Compound; Symmetry; measured; Method; Result
Rb2SrThSe4; P2/m; -; r2SCAN+rVV10; "magnitude of the Th quadrupole coupling constant 1290 MHz; Th NQR frequency ν_NQR (highest line) 344 MHz"
Ca2In3Sn3; Pmmm; -; DFT (r2SCAN); compression modulus 46 GPa
MgAu2F8; C2/m; MgAu2F8 (P21/c): volume 14.02 Å³/atom (diffraction); r2SCAN+rVV10; volume per atom 13.4 Å³/atom
HfNpCe2N6; P21/c, #14; -; DFT (r2SCAN); "computed smallest valence-to-conduction band separation at the same k-point 0.99 eV; computed electronic band gap E_g with SOC included 0.81 eV"
Ni7Sn2GeAs2; I4/mmm; -; DFT (r2SCAN); worst-axis ρ_0λ 126 ×10⁻¹⁶ Ω m²
Ni6YP4; P-6m2, #187; -; DFT (r2SCAN); "ratio of absorption cross-section to particle volume for a small sphere suspended in water at wavelengths of 400 to 700 nm 16 μm²/μm³; ratio of absorption cross-section to particle volume for a small sphere suspended in water at wavelengths of 700 to 1350 nm 7.5 μm²/μm³"
Ag3CeBr8; R-3m, #166; -; r2SCAN+rVV10; "worst-axis ρ_0λ 120 ×10⁻¹⁶ Ω m²; transport spin polarization -100 %"
CdPb2I6; P-31m, #162; -; hybrid DFT (HSE06); "computed smallest valence-to-conduction band separation at the same k-point 3.30 eV; computed electronic band gap E_g with SOC included 2.54 eV; computed minimum direct band gap with spin-orbit coupling 2.54 eV"